| compound | space group | system | theory | remark | result | experiment |
|---|---|---|---|---|---|---|
| NiFeCl4 | #12 | - | rev-vdW-DF2 | - | lattice constant a 11.63 Å; lattice constant b 3.469 Å; lattice constant c 6.057 Å; density 3.539 g/cm³; mean distance to the nearest neighbour 2.407 Å; β of the conventional cell 100.2 ° | - |
| SnAlCuO4 | #74 | - | LDA | - | energy of formation -1.86 eV per atom | - |
| ZnHg2STe2 (010) | #44 | 6.6 Å thick layer | PBE+D3 | - | ionization potential 4.63 eV | - |
| CuPt-ordered AlInP2 (11-20) | - | 8.1 Å thick layer | PBE | - | electron affinity 4.02 eV | - |
| Zn2SSe (11-20) | #160 | 5.9 Å thick layer | HSE06@PBE | - | calculated band gap 3.15 eV | - |
| Se (elemental selenium) | #152 | - | PBE+D3(BJ) | - | lattice constant a 4.062 Å; lattice constant c 5.129 Å | a = 4.36 Å (hexagonal, 298 K) |
| Sr2MnO4 | - | (001) film, about 12 Å thick | PBE | not the ground state | lattice constant a 3.836 Å; mean distance to the nearest neighbour 2.112 Å; height between the outermost atoms 10.19 Å | - |
| AgCuO | P4322 | (100) surface, 4.4 Å film | optB88-vdW | - | ionization potential 5.40 eV | - |
| NbW2Si6 | Fmmm | (001) surface, 6.8 Å film | PET-OMAD-S (machine-learned potential) | - | surface energy 2.28 J/m² | - |
| Ga5PAs4 | #8 | point defect In_{Ga} (site 3 of 5), 1 out of 15 | HSE06@PBE | - | calculated widest gap near the Fermi level 1.360 eV; calculated gap between filled and empty levels 1.360 eV | undoped Ga5PAs4 (alloy, F-43m): band gap = 1.62 eV (300 K) |
| Al2AsSb | R3m | Si substituting for Al (next to 3 As and 1 Sb), 1 in 14 | LDA | - | lattice constant a 4.163 Å; lattice constant c 20.23 Å; mean distance from the doped site to its 4 nearest neighbours 2.520 Å; change in volume per atom 0.034 % | - |
| NbWCrN3 | P3m1 | Sb substituting for Nb (site 1 of 2), 25% Sb | PBEsol | doubtful | net spin moment of the cell 3.607 μB; largest spin moment on one atom 1.496 μB | - |